Crystal & Space group & Case & observed & Functional & Remark & Result \\
\hline
indium bismuthide & P21/m & 2 + 2 superlattice & - & PBEsol & - & mass per unit volume 9.208 g cm⁻³; avg. NN distance rNN 3.126 Å; a 4.840 Å; length of lattice vector b 4.952 Å; unit-cell edge length c 4.872 Å; conventional unit cell angle β 90.14 degrees \\
CaBrCl & P-421m & 2 + 2 superlattice & - & PBEsol & - & ε∞ (isotropic average) 3.055; n∞ (orientational average) 1.748; birefringence (ne − no) 0.025 \\
Er2Ir3Ga & R-3m & - & - & MACE-MPA-0 (machine-learned potential) & - & Voigt–Reuss–Hill shear modulus 53.34 GPa; Young's modulus (Voigt–Reuss–Hill average) 143.8 GPa; single-crystal elastic constant C11 243.5 GPa; single-crystal elastic constant C12 110.3 GPa; single-crystal elastic constant C13 110.6 GPa; single-crystal elastic constant C33 265.6 GPa \\
Bi2Fe2Sr2N & C2/m & - & - & LDA & not the ground state; doubtful & formation energy -0.54 eV per atom \\
TiSeS & Imma & 1 + 1 superlattice & - & TPSS & - & electronic density of states near the Fermi level (within about 0.4 eV) 0.253 states/eV per atom \\
ordered Mg0.75Zn0.25Se0.5S0.5 & Cmm2 & 1 + 1 superlattice & - & mBJ & - & strong-absorption edge at α = 10 × 10⁴ cm⁻¹ 4.798 eV; reflectivity at 589 nm 12.21 %; 589 nm refractive index 2.074; imaginary refractive index (589 nm) 0.000; 193 nm refractive index 2.846; imaginary refractive index (193 nm) 1.157 \\
Pt10SnPb & Pmmm & 1 + 1 superlattice & - & PET-OMat-S (machine-learned potential) & - & Voigt–Reuss–Hill shear modulus 26.81 GPa; Young's modulus (Voigt–Reuss–Hill average) 76.90 GPa; Poisson's ratio from the Hill-averaged bulk and shear moduli 0.434; speed of sound (longitudinal, polycrystalline) 3.491 km s⁻¹; transverse acoustic velocity vT in polycrystalline form 1.189 km s⁻¹; elastic-constant Debye temperature TD 157.8 K \\
Cu3Ni3Sn2 & P-6m2 & 1 + 1 superlattice & - & PBEsol & doubtful: two programs disagree under PBEsol & imaginary refractive index (589 nm) 3.058 \\
Cu2CeLaSi2 & P-3m1 & 1 + 1 superlattice & - & MACE-MPA-0 (machine-learned potential) & - & K0 69 GPa \\
CoNbTa & P4/mbm & 1 + 1 superlattice & - & PBEsol+DMFT & - & calculated band gap 0.00 eV \\
L10 NiFe & P4/mmm & - & NiFe (alloy, Fm-3m): ordered moment 2.6 μB (for Fe, neutron diffuse scattering) & PBEsol & - & single-crystal elastic constant C13 164.7 GPa; single-crystal elastic constant C33 341.3 GPa; single-crystal elastic constant C44 146.0 GPa; maximum local spin moment 2.568 Bohr magnetons; Poisson's ratio from the Hill-averaged bulk and shear moduli 0.285; speed of sound (longitudinal, polycrystalline) 6.243 km s⁻¹ \\
Cu2Ni2InSb & Imm2 & 1 + 1 superlattice & - & LAK & - & electronic density of states near the Fermi level (within about 0.4 eV) 0.549 states/eV per atom \\
Ti6O & P-31m & - & a = 5.13, c = 4.74 Å (diffraction) & PBEsol & - & a 5.050 Å; unit-cell edge length c 4.691 Å; mass per unit volume 4.859 g cm⁻³; avg. NN distance rNN 2.071 Å; average nearest-neighbor distance for titanium atoms 2.071 Å \\
CuAgRbCsTe2 & P-6m2 & 2 + 2 superlattice & - & LDA & doubtful: it includes the strain energy of another functional's geometry & formation energy -0.53 eV per atom \\
AlY3C & Pm-3m & - & a = 4.878 Å (cubic antiperovskite) & r²SCAN & - & mass per unit volume 4.348 g cm⁻³; avg. NN distance rNN 2.646 Å; a 4.888 Å; average distance from Al to its 12 nearest neighbors 3.456 Å \\
nickel carbide & P6322 & - & Ni3C (trigonal, R-3c): density 7.957 g/cm³ & PBEsol & - & mass per unit volume 8.243 g cm⁻³; avg. NN distance rNN 1.867 Å; a 4.523 Å; unit-cell edge length c 4.277 Å; average distance from Ni to its 2 nearest neighbors 1.867 Å \\
TaSe2 & - & sheet, two layers, parallel, Se over Ta & - & vdW-DF3-opt2 & - & electronic density of states near the Fermi level (within about 0.2 eV) 0.588 states/eV per atom \\
NiCoSi2 & P21/m & 1 + 1 superlattice & - & HSE06 & - & electronic density of states near the Fermi level (within about 0.4 eV) 0.182 states/eV per atom \\
AlTiB4 & P6/mmm & 1 + 1 superlattice & - & r²SCAN & - & formation energy -0.52 eV per atom \\
Ta2LuYS8 & P2/m & 2 + 2 superlattice & - & r²SCAN+rVV10 & - & calculated band gap 0.50 eV \\
HfTiGe2O8 & P2/c & 2 + 2 superlattice & - & r²SCAN & doubtful & electron band mass 3.77 m_e \\
CaCoAuSiGe & Imm2 & 1 + 1 superlattice & - & HSE06 & doubtful & formation energy -0.47 eV per atom \\
ordered ScTa0.5Nb0.5N2 & R3m & 1 + 1 superlattice & - & r²SCAN & - & formation energy -1.77 eV per atom \\
Ir3SiGe & P2/c & 2 + 2 superlattice & - & r²SCAN-L & - & electronic density of states near the Fermi level (within about 0.4 eV) 0.240 states/eV per atom \\
Mg2Cd2Hg2S4TeSe & Cm & 1 + 1 superlattice & - & PBEsol & - & electron band mass 0.10 m_e \\
HgAgHf4N2 & P-3m1 & 2 + 2 superlattice & - & LDA+SOC & - & electronic density of states near the Fermi level (within about 0.4 eV) 0.474 states/eV per atom \\
RuB & P-6m2 & - & - & PBEsol+DMFT & - & calculated band gap 0.00 eV \\
Ti2Ge & I4/mcm & - & - & PBEsol & - & V/N 15.8 A^3/atom \\
SnAuAg2 & P3m1 & - & - & PBEsol & - & electronic density of states near the Fermi level (within about 0.4 eV) 0.314 states/eV per atom \\
niobium gallium carbide & R3m & - & - & LAK & - & electronic density of states near the Fermi level (within about 0.4 eV) 0.337 states/eV per atom \\
ordered Zr0.5Ti0.5Ni2 & Cmmm & - & - & r²SCAN & - & a 4.467 Å; length of lattice vector b 7.987 Å; unit-cell edge length c 4.440 Å; mass per unit volume 7.838 g cm⁻³; avg. NN distance rNN 2.570 Å; average distance from Ni to its 10 nearest neighbors 2.607 Å \\
SbNbO4 & Cmc21 & - & SbNbO4 (Pna21): volume 13.47 Å³/atom (diffraction) & r²SCAN & - & V/N 13.9 A^3/atom \\